| Compound | Symmetry | System | Theory | Theoretical Eg [eV] | expt. |
|---|---|---|---|---|---|
| trigonal Al6AsP2Sb3 | P3m1 | - | vdW-DF3-opt2 | 0.25 | - |
| rhombohedral Ag3AuSeTe | R3 | (0001)-plane biaxial strain: -0.8% | HSE | 0.95 | - |
| tetragonal Ca2LiNTe | P4/mmm | - | HSE | 1.35 | - |
| beta-cristobalite aluminum orthophosphate | - | - | GGA-PBEsol | 5.46 | AlPO4 (phase not stated): optical gap 8.1 eV |
| rhombohedral C2Mo3P | R32 | - | r²SCAN | 0.00 | - |
| trigonal AsSbSr | P3m1 | - | TASK | 0.00 | - |
| ilmenite-type magnesium metagermanate | - | - | HSE | 5.92 | MgGeO3 (Pbca): optical gap 5.68 eV (polycrystal, 295 K, diffuse reflectance) |
| tetragonal AuZr7 | P4/mmm | - | HSE12s | 0.00 | - |
| orthorhombic Ge2Rh | Pnnm | - | WC | 0.00 | - |
| LiIn2SbTe2 | I-4m2 | -0.75% biaxial strain in the (110) plane | HSE | 1.10 | - |
| orthorhombic disilicon dinitride oxide | Cmc21 | - | HSE | 6.61 | - |
| tetragonal ordered PbS0.5Se0.5 | I41/amd | pressure: 1 GPa | HSE | 0.73 | PbS0.5Se0.5 (alloy, Fm-3m) at ambient pressure: band gap 0.33 eV (300 K) |